Computed values

crystal  space group  system  measured  functional  result
HfO5W  Pm  -  -  DFT (PBEsol)  computed band gap 0.69 eV
GeCrO3  P-1  -  -  PBE+U  ΔHf -2.02 eV per atom
A15 PtV3  -  -  volume = 13.89 Å³/atom (diffraction)  DFT (PBE)  volume per atom 13.9 Å^3/atom
Ga2SeTe  -  free-standing 2D crystal, biaxial strain ε∥ = +1%  -  DFT (PBE)  elastic strain energy 1.291 meV/atom; average in-plane stress (tensile positive) 0.714 N/m